BLYP run on perovskite KMgF3 (space group Pm-3m) finished: highest phonon at Γ with LO-TO splitting = 508 cm⁻¹
PBEsol with its own U and V run on Na3VB6O13 (space group P2_12_12_1, orthorhombic), r²SCAN-relaxed geometry finished: computed band gap = 4.7 eV
BLYP run on intermetallic YbCd6 (space group I23, cubic) finished: volume = 26 Å³/atom [lab value: volume = 22.76 Å³/atom (diffraction)]
rVV10 run on intermetallic MnGa4 (space group Im-3m, cubic) finished: spin moment of Mn = 1.16 μB [lab value: ordered moment = 0.8 μB (cubic PtHg4 type, for Mn, 1.5 K, neutron powder diffraction)]